Crystal; Space group; Case; Theory; Volume [Å³/atom]; measured
GaMn3Zn2; P-3m1, No. 164; -; r2SCAN meta-GGA; 14.2; -
Co2FeZn; Fm-3m, No. 225; -; r2SCAN meta-GGA; 11.4; -
Br9Cs3Cu2; R-3c, No. 167; -; r2SCAN meta-GGA; 33.7; -
BiO4Y; P2_1/c, No. 14; -; r2SCAN meta-GGA; 13.2; -
As4Te4; C2/c, No. 15; no spin; r²SCAN+rVV10; 31.1; -
CoNiO4Y; P2_1/m, No. 11; -; r²SCAN+U; 10.9; -
Ga2O3; Cmc2_1, No. 36; -; r2SCAN meta-GGA; 14.3; Ga2O3 (C2/m): volume = 10.44 Å³/atom (273 K, diffraction)
Mg2O7Sb2; P-1, No. 2; -; r2SCAN meta-GGA; 11.3; -
BiAlSe2F4; P1; -; r²SCAN+rVV10; 18.2; -
Ba2TaO5; P1; -; r2SCAN meta-GGA; 16.6; -
SrRu2Si; P21/m; -; r2SCAN meta-GGA; 22.5; -
AlMoS5Zr; Pca2_1, No. 29; -; r²SCAN+rVV10; 20.8; -
FeGeTe3; Cmc2_1, No. 36; no spin; r²SCAN+rVV10; 25.0; -
Ba3RuP3; Pnma; -; r2SCAN meta-GGA; 28.6; -
CaRuSb2Te6; P2/m, No. 10; -; r2SCAN meta-GGA; 31.0; -
InMgN3Zr; P4mm, No. 99; -; r2SCAN meta-GGA; 14.7; -
AlAu6P3; P-3, No. 147; -; r²SCAN+rVV10; 18.8; -
AlCl3Cs; R-3m, No. 166; -; r2SCAN meta-GGA; 36.4; -
Ac4F10Hf4Ni4PtSb2Sn3; P3m1, No. 156; -; HSE06 hybrid DFT; 17.8; -
CsGaSe2-mC16; C2/c, No. 15; -; HSEsol; 33.6; -
AlBi2O5; Pmc2_1, No. 26; -; r²SCAN+rVV10; 13.2; -
Bi2O7Ti2; Fd-3m, No. 227; -; HSE06 hybrid DFT; 12.4; -
O6SiSnZr; C2/m, No. 12; -; r2SCAN meta-GGA; 11.3; -
InN5Sc4; P4/nmm, No. 129; -; r2SCAN meta-GGA; 11.6; -
Co3Ga; Fm-3m, No. 225; -; r2SCAN meta-GGA; 11.4; -
BaLaO5Sb; P-1, No. 2; -; r2SCAN meta-GGA; 15.5; -
BiMoO4; C2/c, No. 15; -; r2SCAN meta-GGA; 13.5; -
PtSe3W; P-1, No. 2; -; r²SCAN+rVV10; 21.7; -
AgBiO4Ru; P4/nmm, No. 129; -; r²SCAN+rVV10; 12.6; -
Mg3B20; R3m; -; r2SCAN meta-GGA; 8.6; -
IrPtS5Zr; P3m1, No. 156; -; r²SCAN+rVV10; 20.3; -
Sr3IrO5; Pnnm; -; r2SCAN meta-GGA; 14.6; -